DFT results

Task: estimate the r2SCAN result for a (10-10) slab of TiCrC2 [R-3m] (4.3 Å thick layer) (remark: doubtful).
Answer: calculated VBM–CBM gap 0.00 eV

Q: What does r2SCAN+SOC give for Cu_Ir (next to 3 Ga and 6 Th) in ThIrGa [P31m] (site fraction 1/9)?
A: The density of electronic states g(E) within roughly 0.4 eV on either side of the Fermi level is 0.571 states/eV per atom.

Task: estimate the LAK result for In5Ga3P4Sb4 [Pm] (remark: doubtful: it includes the strain energy of another functional's geometry).
Answer: formation energy from the elements -0.30 eV per atom

Q: What does PBE+D3 give for a (110) surface slab of BeSnP2 (thickness ≈ 10 Å, indices referred to the ordered cell)?
A: The electron affinity (EA) is 4.76 eV.

Task: estimate the PBE result for Al5CuNi4 [C2/m].
Answer: formation energy from the elements -0.53 eV per atom

Q: What does MACE-MPA-0 (machine-learned potential) give for Ge2SSe [P21/m] (remark: doubtful: it includes the strain energy of another functional's geometry)?
A: The formation energy from the elements is -0.24 eV per atom.

Q: What does PBE give for a (11-20) slab of Na6SiTe [P-6m2] (10.6 Å thick layer)?
A: The electron affinity (EA) is 2.51 eV.

Task: estimate the HSE06@PBE result for a sheet of 3R-MoSe2 [R3m] (4 layers) (remark: doubtful).
Answer: valence band maximum below the vacuum level 5.11 eV

Task: estimate the PBEsol result for a sheet of Mn2P2As3Cl3 [P31m] (2 layers) (remark: doubtful).
Answer: work function φ 5.71 eV

Task: estimate the PBEsol result for Ti4Ge2Ni3Si3 [C2].
Answer: crystal density 6.010 g cm⁻³, avg. NN distance r_NN 2.433 Å, lattice parameter along the a axis 8.856 Å, unit-cell parameter b 7.689 Å, lattice constant c 4.856 Å and lattice angle β of the conventional cell 93.88 °

Q: What does PBE+D3 give for sphalerite-type cadmium(II) telluride?
A: The cell volume per atom is 35.3 Å^3/atom.
As measured, it has a volume of 34.01 Å³/atom (diffraction).

Q: What does EAM (force field) give for Fe2PtNi [Pmmm]?
A: The softest optical mode frequency at q = 0 (negative if unstable) is 92.77 cm⁻¹.

Q: What does r2SCAN give for titanium(IV) oxide [Pnma]?
A: The lattice parameter along the a axis is 5.940 Å, the unit-cell parameter b is 3.741 Å, the lattice constant c is 9.021 Å, the crystal density is 2.647 g cm⁻³, the avg. NN distance r_NN is 1.831 Å and the minimum atomic pair distance r_min is 1.776 Å.
Experiment gives TiO2 (α) a density of 4.14 g/cm³.

Q: What does PBE+D3(BJ) give for a two-dimensional structure of W2S3Se [Pm] (number of layers: 3) (remark: doubtful)?
A: The valence band maximum below the vacuum level is 5.23 eV.

Q: What does LDA give for neutral Li_i in rutile tin(IV) oxide (24-atom supercell, O-rich conditions) (remark: doubtful: it includes the strain energy of another functional's geometry)?
A: The ΔE_f is -1.55 eV.

Q: What does PET-MAD-S 1.6 (machine-learned potential) give for hexagonal delafossite ScCuO2?
A: The cell volume per atom is 12.7 Å^3/atom.
As measured, it has a volume of 12.74 Å³/atom (290 K, diffraction).

Task: estimate the PBE+D3(BJ) result for Ta6S6AsSe5 [Cm] (dopants on mutually distant sites).
Answer: shortest As–As distance 6.286 Å

Q: What does PBE+D3(BJ) give for neutral v_Se (next to 3 V) in VTaSe4 [P-6m2] (supercell size: 24 atoms)?
A: The mean outward relaxation of the nearest neighbours around the defect is 0.272 Å and the largest displacement magnitude among host-lattice atoms is 0.721 Å.

Task: estimate the PBE result for full-Heusler MnFe2Si.
Answer: average band velocity magnitude at E_F 1.352 10⁵ m/s, spin polarization near the Fermi level 98.09 % and largest on-site spin moment 2.652 μB

Task: estimate the HSE06@PBE result for a (100) slab of InAl2P3 [Cmc21] (17.9 Å thick layer).
Answer: calculated VBM–CBM gap 2.40 eV

Task: estimate the PBE result for neutral v_V in Li2ZnVO4 [P-6m2] (supercell size: 32 atoms).
Answer: mean outward relaxation of the nearest neighbours around the defect 0.323 Å and largest displacement magnitude among host-lattice atoms 0.473 Å

Q: What does PBE give for a (001) slab of Al4GeO8 [C2/m] (7.6 Å thick layer)?
A: The avg. NN distance r_NN is 1.797 Å, the separation of the film's two opposite outermost atomic planes is 6.787 Å and the minimum atomic pair distance r_min is 1.730 Å.

Q: What does MACE-MPA-0 (machine-learned potential) give for ZrCoNiSi2 [I-4m2]?
A: The bulk modulus is 175 GPa.

Task: estimate the LDA result for a (11-20) slab of CoAl2 [P-3m1] (4.1 Å thick layer).
Answer: net spin moment 0.27 μ_B/atom

Q: What does PBE give for a (100) slab of D023 titanium trialuminide [I4/mmm] (7.8 Å thick layer)?
A: The surface energy σ is 1.70 J m⁻².

Task: estimate the PBE result for a (100) slab of RhCuAl4 [I422] (12.0 Å thick layer).
Answer: density of electronic states g(E) within roughly 0.2 eV on either side of the Fermi level 0.448 states/eV per atom

Q: What does PBE give for Fe2PtNi9 [P-3m1]?
A: The formation energy from the elements is -0.07 eV per atom.

Task: estimate the PBEsol result for Fe_Ni in CaNiZnP2 [I-4m2] (site fraction 1/5).
Answer: substitution energy 0.29 eV

Task: estimate the SevenNet-l3i5+D3(BJ) (machine-learned potential) result for Lu3YO6 [Pm].
Answer: formation energy from the elements -3.68 eV per atom

Task: estimate the PBE result for the (10-10) surface of Co2NiSi6 [P-3m1] (13.1 Å film).
Answer: work function φ 4.84 eV

Task: estimate the PBE+D3(BJ) result for a two-dimensional structure of BiSb3Te6 [Pm] (number of layers: 1).
Answer: electron affinity (EA) 4.21 eV

Task: estimate the HSE06 result for the (11-20) surface of CaBe2As2 [P-3m1] (9.5 Å film).
Answer: calculated min. direct gap 2.078 eV